Calculated properties

Within DFT (LDA), the (101) surface plane of tetragonal rubidium hexaiodopalladate(IV) (Rb2PdI6) [I4/m, no. 87] (6.3 Å film) (remark: doubtful: it includes the strain energy of another functional's geometry) is found to have a specific surface energy of 0.15 J m⁻². Within PET-OMat-S (machine-learned potential), Nb3V3IrAu [R3] is found to have a V/N of 15.9 Å^3/atom. Within DFT-r2SCAN, GaIn$_{6}$Mg$_{5}$ (001) [No. 71] (13.5 Å film) (remark: doubtful) is found to have a near-Fermi-level density of states (DOS, window half-width ≈ 0.2 eV) of 0.408 states/eV per atom. AlBiTe$_{3}$ (010) [No. 11] (12.4 Å film) was studied in r²SCAN+D3(BJ)-ATM, where its ionisation energy equals 5.37 eV. Within DFT-HSE06, a neutral titanium-on-palladium antisite (site 2 of 4) in Pd$_{9}$Ti$_{2}$Y [No. 123] (24-atom cell) is found to have a near-Fermi-level density of states (DOS, window half-width ≈ 0.4 eV) of 0.372 states/eV per atom. Within DFT-HSE06, Ni$_{3}$IrB$_{2}$ (110) [No. 12] (10.1 Å film) is found to have a theoretical band gap E$_{g}$ of 0.00 eV. The neutral zirconium vacancy in BiZr [No. 198] (32-atom cell, Zr-rich) was studied in DFT-HSE06 (remark: doubtful: it includes the strain energy of another functional's geometry), where its E$_{form}$ equals 2.21 eV. Within DFT-PBEsol, the neutral selenium vacancy in a sheet of Hf$_{3}$Se$_{2}$ (20-atom cell) (remark: doubtful) is found to have a workfunction of 3.92 eV. Lu substituting for Mo in wolframite-type NiMoO4 [P2/c] (1 in 8) was studied in optPBE-vdW (remark: not the ground state), where its net spin magnetization integrated over the cell equals 13 μB and its largest local magnetic moment (spin contribution) equals 1.456 μB. Zn$_{2}$HgTe$_{3}$ (100) [No. 119] (4.4 Å film) was studied in HSE12, where its theoretical E$_{g}$ (direct) equals 2.642 eV. Ni$_{4}$Pt$_{5}$ (100) [No. 12] (8.0 Å film) was studied in DFT-HSE06 (remark: doubtful: it includes the strain energy of another functional's geometry), where its specific surface energy equals 1.66 J m⁻². Within DFT-PBEsol, tin-site vanadium in stannite SnHgCu$_{2}$Se$_{4}$ (1 in 5) is found to have a substitution energy of -0.01 eV. Rh$_{5}$Mo$_{3}$ [No. 38] was studied in DFT-PBEsol, where its near-Fermi-level density of states (DOS, window half-width ≈ 0.4 eV) equals 0.782 states/eV per atom. Sc substituting for Ta in TaW4Mo [P21/m] (1 in 4) was studied in DFT-PBEsol, where its near-Fermi-level density of states (DOS, window half-width ≈ 0.4 eV) equals 0.456 states/eV per atom. As substituting for Te (site 1 of 2) in Zn3SSeTe [Pm] (1 in 4) was studied in DFT-r2SCAN (remark: doubtful), where its substitution energy equals 1.13 eV. Within DFT-r2SCAN, CuSrP [No. 194] is found to have an a-axis length of 4.106 Å and a c-axis length of 8.517 Å. Experiment gives it a = 4.146, c = 8.376 Å (X-ray diffraction). A neutral phosphorus-on-palladium antisite (4-fold site) in Pd$_{4}$La$_{2}$P$_{3}$ [No. 5] (36-atom cell) was studied in DFT-r2SCAN, where its average outward displacement of the defect's nearest neighbors equals 0.179 Å and its largest displacement magnitude among host-lattice atoms equals 0.217 Å. Within DFT-PBEsol, the neutral cobalt vacancy (site 2 of 7) in Co$_{7}$Ge$_{2}$Si$_{2}$ [No. 156] (33-atom cell) is found to have a near-Fermi-level density of states (DOS, window half-width ≈ 0.4 eV) of 1.039 states/eV per atom, a spin polarisation of the electronic states near the Fermi level of -33.68 %, a net spin magnetization integrated over the cell of 12.89 μB and a largest local magnetic moment (spin contribution) of 1.282 μB. Within optB88-vdW, a neutral native fluorine interstitial in InAg$_{5}$F$_{8}$ [No. 82] (28-atom cell, from the pure elements) (remark: doubtful: it includes the strain energy of another functional's geometry) is found to have an E$_{form}$ of -0.61 eV. SnNi$_{2}$LaP (100) [No. 129] (8.5 Å film) was studied in SevenNet-0 (machine-learned potential), where its specific surface energy equals 0.78 J m⁻². Ga$_{2}$InBaGe [No. 5] was studied in MACE-MPA-0 (machine-learned potential) (remark: doubtful: it relaxed to a cell whose proportions differ from the given one's by over 8%), where its V/N equals 25.6 Å^3/atom. GaPt$_{6}$Cr [No. 123] was studied in PBEsol+DMFT, where its maximum long-time d-shell magnetic moment in the paramagnetic phase equals 3.502 μB and its largest instantaneous d-shell moment m$_{inst}$ equals 3.755 μB. Selenium-site antimony (site 2 of 2) in Se$_{2}$S [No. 4] (1 in 24) was studied in HSE06+D3(BJ), where its theoretical largest energy gap near the Fermi level equals 1.182 eV, its theoretical energy gap between occupied and unoccupied states equals 1.182 eV, its net spin magnetization integrated over the cell equals 1 μB and its largest local magnetic moment (spin contribution) equals 0.308 μB. Within DFT-r2SCAN, platinum-site beryllium in L10 PtCo [No. 123] (1 in 16) is found to have a substitution energy of 0.30 eV.